First-principles data

According to HSE06, AlB2-type zirconium boride (-0.5% (10-10) biaxial strain) has a calculated electronic band gap of 0.00 eV. According to LDA, MgSe in P4/nmm has a mean atomic volume of 21.9 Å^3/atom. At the rev-vdW-DF2 level, sodium lutetium sulfide in R-3m shows a mean atomic volume of 21.4 Å^3/atom. In the lab, it shows a volume of 21.49 Å³/atom (293 K, diffraction). According to PBEsol, magnesium metasilicate perovskite has a lowest Γ-point phonon frequency excluding acoustic modes (imaginary reported as negative) of 173.3 cm^-1, an average high-frequency dielectric constant of 3.423 and a directionally averaged long-wavelength refractive index of 1.850. Experiment gives it a refractive index of 1.724 (orthorhombic perovskite, single crystal, at 589 nm, middle principal value). Experiment gives MgSiO3 (Pbca) an electronic permittivity of 2.66 (along c, 60 K, polarised infrared reflectance). According to HSE06, La4As in Pm-3m has an incompressibility of 40 GPa. At the SevenNet-l3i5 (machine-learned potential) level, CaLaNi2Si4 in Amm2 (+3% (100) biaxial strain) shows a lowest Γ-point phonon frequency excluding acoustic modes (imaginary reported as negative) of 63.35 cm^-1. According to vdW-DF3-opt1, LaRu2Si2N in I4/mmm has a ΔE_f of -0.96 eV atom⁻¹. According to HSE12s, CdY3N in Pmmm has a mean atomic volume of 22.9 Å^3/atom. At the BEEF-vdW level, TaNi5 in P-62m (with the lattice vectors of VNi5) shows a calculated electronic band gap of 0.00 eV. At the r2SCAN level, V2AgPd5 in I4/mmm (remark: not the ground state) shows a lowest Γ-point phonon frequency excluding acoustic modes (imaginary reported as negative) of 64.62 cm^-1. According to PBEsol, BeZn4S3Te2 in R3m (-1% (10-10) biaxial strain) (remark: without LO-TO splitting) has an ω_max(Γ) of 511 cm^-1. At the PBEsol level, magnesium dicarbide in P42/mnm (-0.5% (001) biaxial strain) shows a mean atomic volume of 12.5 Å^3/atom. According to r2SCAN, AgCuSb in F-43m (-4.5% biaxial (001) strain at constant perpendicular cell length) has a lowest Γ-point phonon frequency excluding acoustic modes (imaginary reported as negative) of 121.3 cm^-1. According to rev-vdW-DF2, Cu3GeS4 in I-42m has a ΔE_f of -0.44 eV atom⁻¹. At the r2SCAN level, CuGeSbTe in R3m (+3.6% shear strain between [0001] and [11-20]) shows a lowest Γ-point phonon frequency excluding acoustic modes (imaginary reported as negative) of 42.08 cm^-1. At the PBE0-1/3 level, MgInAlTe4 in I-4 (under uniaxial strain of +2% in the [100] direction, other dimensions fixed) shows a calculated minimum direct band gap of 3.476 eV. At the r2SCAN level, Hf2Ti2N3 in Imm2 shows a ΔE_f of -1.65 eV atom⁻¹. At the optB88-vdW level, WFe2Ni in P4/mmm (P = 7.5 GPa) shows a magnetization M of 0.42 μB/atom. According to HSE06, TiN in P-6m2 has a density of states within about 0.2 eV of the Fermi energy of 0.124 states/eV per atom, a spin polarisation of the electronic states near the Fermi level of -25.41 % and a highest spin magnetic moment among all atomic sites of 0.647 μB. At the r2SCAN level, Li2BeSiTe4 in I-4 (P = 2 GPa) shows a lowest Γ-point phonon frequency excluding acoustic modes (imaginary reported as negative) of 53.56 cm^-1, an average high-frequency dielectric constant of 6.466, a directionally averaged long-wavelength refractive index of 2.543 and a double refraction (n_e − n_o) of 0.068. According to r2SCAN, strontium metasilicate in Pm-3m (P = 15 GPa) (remark: without LO-TO splitting) has an ω_max(Γ) of 711 cm^-1. At the Stillinger-Weber (force field) level, ordered Hg0.2Zn0.8Se0.6Te0.4 in Imm2 shows a G_Hill of 26.34 GPa, an E_VRH of 69.83 GPa, a Poisson's ratio (Hill) of 0.326, a speed of sound (longitudinal, polycrystalline) of 4.085 km/s, an aggregate shear-wave velocity V_S of 2.078 km/s and a θ_D from elastic constants of 234.1 K. According to HSE06, Cs2LiAg3F6 in C2 has a calculated minimum direct band gap of 3.225 eV. According to r2SCAN, CaMgAl2 in Fm-3m has a ΔE_f of -0.08 eV atom⁻¹.